CV2 (space group P-3m1), +1.2% [0001] uniaxial strain by PET-MAD-S 1.6 (machine-learned potential) => average volume per atom 10.8 Å^3/atom [measured: unstrained CV2 (Pbcn): volume 10.99 Å³/atom (diffraction)]
In4GaAs5 (space group R-3m) by PBEsol => average volume per atom 21.8 Å^3/atom
Ag3CuRu2 (space group Amm2) by r²SCAN => average volume per atom 15.5 Å^3/atom
C24H12Cl4N4O2S8 (space group P-1) by HSE06+D3(BJ) => average volume per atom 12.6 Å^3/atom [measured: volume 13.26 Å³/atom (293 K, diffraction)]
Sc4AgGa2In (space group R-3m), under an applied pressure of 16 GPa by PBEsol => average volume per atom 16.9 Å^3/atom
Sn4TiS4Se6 (space group P3m1) by PET-OMat-S+D3(BJ) (machine-learned potential) => average volume per atom 23.6 Å^3/atom
Na2PbGe2Te4 (space group C2/m) by SevenNet-0 (machine-learned potential) => average volume per atom 30.3 Å^3/atom
Zr3W3C5 (space group Cm), +2% biaxial strain in the (001) plane by PET-MAD-S 1.6 (machine-learned potential) => average volume per atom 12.9 Å^3/atom